{"compound": "calcium mercury iodide Ca₂HgI₄", "space_group": "R3̄m", "method": "DFT (LDA)", "remark": "without LO-TO splitting", "highest phonon wavenumber at q = 0 (without LO–TO splitting) [cm⁻¹]": 243}
{"compound": "S3 Si1 Tl1", "space_group": "P3̄1m", "system": "(0001) in-plane biaxial strain of +1.5%", "method": "r2SCAN+D3(BJ)", "lattice strain Δd/d_0 of the (0001) planes [%]": -0.754}
{"compound": "manganese zinc selenide MnZnSe₂", "space_group": "P4̄m2", "method": "DFT (LDA)", "remark": "not the ground state", "softest optical mode frequency at q = 0 (negative if unstable) [cm⁻¹]": 89.02}
{"compound": "barium zirconium manganese oxide Ba₂ZrMnO₆", "space_group": "Fm3̄m", "method": "DFT-r2SCAN", "remark": "not the ground state", "mean atomic volume [Å³ per atom]": 13.2}
{"compound": "indium aluminum arsenide In₂Al₃As₅", "space_group": "I4̄m2", "system": "at p = 4 GPa", "method": "PET-MAD-S 1.6 (machine-learned potential)", "mean atomic volume [Å³ per atom]": 23.6}
{"compound": "palladium telluride PdTe", "space_group": "Cmcm", "method": "HISS+SOC", "mean atomic volume [Å³ per atom]": 23.0, "lab value": "PdTe (P63/mmc): volume = 21.17 Å³/atom (diffraction)"}
{"compound": "YAuInGa₄ intermetallic", "space_group": "P4/mmm", "method": "DFT-PBEsol", "C33 [GPa]": 131.9, "C44 [GPa]": 22.64, "isotropic Poisson ratio (VRH)": 0.345, "isotropic aggregate V_P [km s⁻¹]": 3.761, "transverse wave speed c_T in a polycrystalline solid [km s⁻¹]": 1.830, "elastic-constant Debye temperature T_D [K]": 226.4}
{"compound": "Pd₂Zn₃ intermetallic", "space_group": "R3̄m", "method": "HISS", "mean atomic volume [Å³ per atom]": 14.3}